Q: What does HSE06 give for the (1 1 0) face of Rh4Co [I4/m] (12.5 Å film)?
A: The near-Fermi-level density of states (DOS, window half-width ≈ 0.2 eV) is 0.515 states/eV per atom, the DOS spin polarization near EF is -30.49 % and the largest local magnetic moment (spin contribution) is 2.496 μB.

Q: What does HSE06 give for In7P4As2Sb [Cm]?
A: The calculated highest occupied to lowest unoccupied eigenvalue gap is 0.051 eV.

Task: estimate the rSCAN result for an Ag_Cd center in CdSnO3 (cadmium metastannate) [R32] (1 in 6).
Answer: net magnetic moment of the simulation cell (spin only) 1 μB and largest local magnetic moment (spin contribution) 0.397 μB

Task: estimate the optPBE-vdW result for Ge substituting for Si in Co2FeSi [Fm-3m] (1 in 8).
Answer: near-Fermi-level density of states (DOS, window half-width ≈ 0.4 eV) 1.154 states/eV per atom, DOS spin polarization near EF -67.25 %, net magnetic moment of the simulation cell (spin only) 43.02 μB and largest local magnetic moment (spin contribution) 2.755 μB

Task: estimate the HISS result for the (1 0 0) face of WP2 (tungsten diphosphide) [Cmc21] (6.3 Å film) (remark: doubtful).
Answer: calculated bandgap 0.2 eV
Experiment gives bulk WP2 (Cmc21) a band gap of 0 eV (a metal, no gap).

Task: estimate the HSE06 result for BaMnAlIn2 [P4/mmm].
Answer: near-Fermi-level density of states (DOS, window half-width ≈ 0.4 eV) 0.345 states/eV per atom, isotropic shear modulus μ (Hill approximation) 40.98 GPa, polycrystalline Young's modulus (Hill) 102.2 GPa, isotropic Poisson ratio (VRH) 0.246, speed of sound (longitudinal, polycrystalline) 4.465 km s⁻¹ and S-wave velocity of the polycrystalline material 2.590 km s⁻¹

Q: What does HSE12 give for the (110) surface of AuSbTe [C2/c] (8.4 Å film)?
A: The calculated bandgap is 1.1 eV.

Task: estimate the r2SCAN result for a sheet of Sn3TeSe8.
Answer: length of lattice vector a 7.731 Å and thickness t measured between outermost atomic centres 3.209 Å

Q: What does HSE06 give for the (0001) face of Rh2NiAl4 [R-3m] (20.0 Å film)?
A: The near-Fermi-level density of states (DOS, window half-width ≈ 0.2 eV) is 0.248 states/eV per atom.

Q: What does PBEsol give for Pd7Sn8 [P2/m]?
A: The near-Fermi-level density of states (DOS, window half-width ≈ 0.4 eV) is 0.372 states/eV per atom.

Task: estimate the PBEsol result for LiMnPO4 (lithium manganese phosphate) [Cmcm] (remark: not the ground state).
Answer: length of lattice vector a 5.570 Å, lattice constant b 8.340 Å and cell length c 6.234 Å

Q: What does PBEsol give for the (1 0 0) face of Mn5Al [Cmmm] (3.9 Å film) (remark: doubtful)?
A: The net spin moment is 0.2 μ_B/atom.

Q: What does SevenNet-0+D3(BJ) (machine-learned potential) give for HHgOF [Pmn21]?
A: The isotropic shear modulus μ (Hill approximation) is 12.65 GPa, the polycrystalline Young's modulus (Hill) is 35.74 GPa, the isotropic Poisson ratio (VRH) is 0.412, the speed of sound (longitudinal, polycrystalline) is 3.289 km s⁻¹, the S-wave velocity of the polycrystalline material is 1.270 km s⁻¹ and the θD from elastic constants is 184.6 K.

Task: estimate the r2SCAN+D3(BJ)-ATM result for IrS2O8 [C2/m].
Answer: largest local magnetic moment (spin contribution) 0.502 μB

Task: estimate the rev-vdW-DF2 result for the (1 0 0) face of RuCuAl4 [P4/nbm] (11.9 Å film) (remark: doubtful: it includes the strain energy of another functional's geometry).
Answer: surface energy 1.7 J/m²

Task: estimate the WC result for Sc3CoIn2 [P4/mmm].
Answer: near-Fermi-level density of states (DOS, window half-width ≈ 0.4 eV) 0.682 states/eV per atom and largest local magnetic moment (spin contribution) 0.740 μB

Q: What does HSE06 give for a Ta_Hf center (site 3 of 3) in Hf5Ti2C7 [P-1] (1 in 10)?
A: The substitutional energy is 0.1 eV.

Task: estimate the BEEF-vdW result for a neutral O interstitial in KAgSiF6 [P312] (27-atom cell, from the pure elements).
Answer: formation energy 1.9 eV

Task: estimate the PBEsol result for MnCuGa [P-62m].
Answer: length of lattice vector a 6.977 Å and cell length c 2.715 Å

Task: estimate the optB88-vdW result for Ca2Pt2In [C2/c].
Answer: calculated bandgap 0.0 eV

Task: estimate the PBEsol result for Mo2P3As [Cm].
Answer: near-Fermi-level density of states (DOS, window half-width ≈ 0.4 eV) 0.189 states/eV per atom

Task: estimate the r2SCAN result for the (1 0 0) face of Ta6Nb [C2/m] (10.3 Å film).
Answer: near-Fermi-level density of states (DOS, window half-width ≈ 0.2 eV) 1.234 states/eV per atom

Q: What does r2SCAN+D4 give for the (0 0 1) face of pyrite lithium superoxide (4.8 Å film)?
A: The near-Fermi-level density of states (DOS, window half-width ≈ 0.2 eV) is 0.869 states/eV per atom.

Q: What does PBEsol give for HfTa5Mo6 [Immm]?
A: The mean atomic volume is 17 Å³/atom.